Computed values

Compound & Symmetry & Case & Method & Remark & Atomic volume [Å³/atom] & measured \\
\hline
ZnV₂O₆ (zinc metavanadate) & C2 & +1.5% uniaxial strain along [001] & DFT (PBEsol) & - & 13.3 & unstrained ZnV2O6 (C2): volume 11.07 Å³/atom (diffraction) \\
Fe2SeTe & Pmmn & -2.4% uniaxial strain along [001] & DFT (PBEsol) & - & 15.8 & - \\
CsCl-type ruthenium monosilicide & - & -1.5% uniaxial strain along [001] & RPBE & - & 12.7 & - \\
ordered Ga₀.₇₅Al₀.₂₅P₀.₇₅Sb₀.₂₅ & P3m1 & - & GFN1-xTB (tight binding) & - & 23.4 & - \\
Pb₂P₂S₇ & C2 & +1% uniaxial strain along [001] & DFT (PBE) & doubtful: it relaxed to a cell whose proportions differ from the given one's by over 8% & 27.3 & - \\
Ca4ZnO5 & I4/mmm & - & DFT (PBE) & - & 13.4 & - \\
cubic Laves phase Mn₂Zr & - & - & MACE-MPA-0 (machine-learned potential) & - & 14.7 & - \\
CuNi & Pmma & - & MACE-MPA-0 (machine-learned potential) & - & 11.4 & - \\
BN (boron nitride) & P6̄m2 & +1.6% biaxial strain in the (0001) plane & rev-vdW-DF2 & - & 9.1 & unstrained BN (F-43m): volume 5.91 Å³/atom (diffraction) \\
Cu₂CsBr₃ & Cmcm & - & AM05 & - & 29.8 & volume 29.52 Å³/atom (diffraction) \\
ordered WSe₁.₇₅Te₀.₂₅ & P3m1 & -1.5% biaxial strain in the (0001) plane & GFN1-xTB (tight binding) & - & 18.4 & - \\
ZrMoN2 & P-3m1 & at 2.5 GPa & MACE-MPA-0 (machine-learned potential) & - & 11.3 & - \\
ordered Sc₀.₆In₀.₄N & R3̄m & +2.4% biaxial strain in the (0001) plane & DFT (PBEsol) & - & 12.2 & - \\
Li₂Na₂OI₂ & I4/mmm & - & PBEsol+D3 & - & 21.0 & - \\
ordered Sn₀.₅Ge₀.₅Se₀.₂₅S₀.₅Te₀.₂₅ & Pm & Pm order with 67% unlike pairs & DFT (PBEsol) & - & 24.3 & - \\
Ni₃Pd₃FeMn & P2/m & - & DFT (PBEsol) & - & 12.5 & - \\